First-principles data

Task: estimate the BEEF-vdW result for the Hf-Re-Pt compound Hf2RePt (P4/mmm, No. 123).
Answer: mean atomic volume 18 Å³/atom

Q: What does LDA give for WCr2PtC (P4/mmm)?
A: The mean density of states in a window of roughly ±0.4 eV centred on EF is 0.983 states/eV per atom and the largest local magnetic moment (spin contribution) is 0.961 μ_B.

Q: What does GGA-PBEsol give for the Mg-Ni-Au compound Mg3NiAu2 (P4/mmm, No. 123)?
A: The mean atomic volume is 16 Å³/atom.

Q: What does TASK give for MoO3 (molybdenum oxide) (Cmcm, No. 63) ((100) plane strained biaxially by -0.8%)?
A: The calculated Eg (direct) is 1.429 eV.
Measurements on MoO3 (orthorhombic alpha-MoO3, Pnma) find a smallest direct gap of 3.2 eV (nanostructure, diffuse reflectance spectroscopy).